Simulation summary

Calculations on Bi4As2Se3 (P-3m1) (-1% uniaxial strain along [1-100]) with HSE06+D3 yield a lattice constant a of 4.127 Å, a lattice constant c of 16.85 Å, a density of 8.119 g/cm³, a mean distance to the nearest neighbour of 2.861 Å, a shortest distance from Se to its first shell of neighbours of 2.819 Å and a longest distance from Se to its first shell of neighbours of 3.074 Å.
With DFT (PBEsol), we obtain for RuPSe (P2$_{1}$/c) ((001)-plane biaxial strain: +2.25%) an energy relative to the unstrained cell of 19.70 meV/atom and a mean in-plane stress, positive in tension of 8.380 GPa.
With DFT (PBEsol), we obtain for Ni3In (P63/mmc) (-2.4% uniaxial strain along [1-100], other dimensions held) a magnetic moment of 0.12 μB/atom.
Calculations on Cu$_{4}$MgP$_{2}$ (P4$_{2}$/mnm) ((001) biaxial strain, ε$_{∥}$ = -2.4%, ε$_{⊥}$ = 0) with SevenNet-0 (machine-learned potential) yield an energy relative to the unstrained cell of 12.13 meV/atom and a mean in-plane stress, positive in tension of -6.513 GPa.
With r2SCAN meta-GGA, we obtain for Pb$_{6}$Se$_{2}$S$_{3}$ (C2) a volume of 28.9 Å³/atom.
Calculations on Zn$_{2}$Ta$_{3}$Zr (Fmm2) with r²SCAN+SOC yield a volume of 17.2 Å³/atom.
Calculations on Cs5AuSOSe (P4mm) with r²SCAN+D4 yield a mean electronic relative permittivity of 3.280, a long-wavelength refractive index (mean over directions) of 1.811 and a birefringence (extraordinary less ordinary index) of 0.120.
With DFT (PBEsol), we obtain for ScPt2Ag (I4/mmm) (on the lattice of ScPt2Zn) a resistivity times mean free path, ρλ (in the basal plane) of 16.10 10⁻¹⁶ Ω m² and a resistivity times mean free path, ρλ (along c) of 12.29 10⁻¹⁶ Ω m².
With PET-OMat-S (machine-learned potential), we obtain for SnAu$_{2}$BaS$_{4}$ (I222) a formation energy of -0.76 eV/atom.
With HSE12s, we obtain for GaCd$_{2}$CuTe$_{4}$ (I$\bar{4}$) a computed band gap of 1.40 eV.
With rSCAN, we obtain for KNa2As (Fm-3m) (on the lattice of KNa2Sb) a computed smallest direct gap of 0.494 eV.
With DFT (PBEsol), we obtain for Pd$_{2}$PtSc (P4/mmm) (P = 15 GPa) a volume of 14.3 Å³/atom.
Calculations on Cu2HgSiS4 (I-42m) with DFT (PBEsol) (remark: without LO-TO splitting) yield a highest zone-center phonon of 499 cm-1.
With r2SCAN meta-GGA, we obtain for Fe$_{5}$Zr (F$\bar{4}$3m) a volume of 13.5 Å³/atom.
With LAK, we obtain for MoN (molybdenum mononitride) (P6$_{3}$/mmc) ((10$\bar{1}$0)-plane biaxial strain: +1.2%) a density of states within about 0.2 eV of the Fermi level of 0.352 states/eV per atom.
With HSE06 hybrid DFT, we obtain for Zn$_{2}$MgMo (P4/mmm) (same cell size and shape as MoAgZn$_{2}$) a density of states within about 0.2 eV of the Fermi level of 0.413 states/eV per atom and a mean Fermi velocity of 5.866 10⁵ m/s.
Calculations on Pd$_{2}$Nb (Immm) ((100)-plane biaxial strain: -3%) with HSE06 hybrid DFT yield a volume of 15.1 Å³/atom.
With r2SCAN meta-GGA, we obtain for ZrHfLa$_{2}$Ge$_{2}$ (Immm) a lattice constant a of 4.249 Å, a lattice constant b of 4.330 Å, a lattice constant c of 16.52 Å, a density of 7.572 g/cm³ and a mean distance to the nearest neighbour of 2.988 Å.
With DFT (PBEsol), we obtain for Ag$_{5}$Sc (F$\bar{4}$3m) a Poisson's ratio (Hill average) of 0.359, a longitudinal speed of sound in a polycrystal of 4.121 km/s, a transverse speed of sound in a polycrystal of 1.930 km/s and an elastic Debye temperature of 246.5 K.
With DFT (PBEsol), we obtain for GaAuSe$_{2}$O$_{8}$ (C2/m) a computed smallest direct gap of 1.384 eV.
Calculations on PtHfSe$_{3}$Te (P3m1) with r²SCAN+D3(BJ) (remark: without LO-TO splitting) yield a highest zone-center phonon of 220 cm-1.
Calculations on Sn2GePb5 (Cmm2) (+3% biaxial strain in the (001) plane) with PET-OMAD-S (machine-learned potential) yield a volume of 37.7 Å³/atom.
Calculations on LiGePSe (R3m) with DFT (PBEsol) yield a volume of 21.2 Å³/atom.
Calculations on CaInAlS4 (Cmcm) with DFT (PBEsol) yield an elastic Debye temperature of 222.9 K.
With WC, we obtain for ZrCu2Ge (Fm-3m) (remark: without LO-TO splitting) a highest zone-center phonon of 206 cm-1.
With DFT (PBEsol), we obtain for SiC (carborundum) (P3m1) ((11$\bar{2}$0)-plane biaxial strain: +1.5%) (remark: without LO-TO splitting) a highest zone-center phonon of 891 cm-1. As measured, unstrained SiC (3C (zinc blende), F-43m) has a highest zone-centre phonon of 797.5 cm⁻¹ (292 K, FTIR reflectance).
With HISS, we obtain for ordered Sb<sub>2</sub>S<sub>0.5</sub>Se<sub>0.5</sub>Te<sub>2</sub> (Pm) a computed band gap of 0.81 eV.
With DFT (PBEsol), we obtain for GaAgGeSe$_{4}$ (I$\bar{4}$) (under uniaxial strain of +2.4% in the [100] direction) a volume of 24.6 Å³/atom.
With DFT (PBEsol), we obtain for Tl$_{2}$CuPS$_{2}$ (I$\bar{4}$m2) a shear modulus (Hill average) of 22.26 GPa, a Young's modulus (Hill average) of 59.60 GPa, an elastic constant C11 of 100.8 GPa, an elastic constant C12 of 33.74 GPa, an elastic constant C13 of 52.50 GPa and an elastic constant C33 of 76.38 GPa.
With SevenNet-0+D3(BJ) (machine-learned potential), we obtain for SnCaSeO$_{6}$ (P312) a volume of 12.8 Å³/atom.
With DFT-LDA, we obtain for NbHf$_{2}$Se$_{2}$Te$_{4}$ (P3m1) (under uniaxial strain of +1% in the [11$\bar{2}$0] direction) a density of states within about 0.2 eV of the Fermi level of 0.404 states/eV per atom, an energy relative to the unstrained cell of 0.782 meV/atom and a uniaxial stress, positive in tension of 0.964 GPa.
Calculations on GaScIn2N4 (Cm) with PET-OMAD-S (machine-learned potential) yield a volume of 11.5 Å³/atom.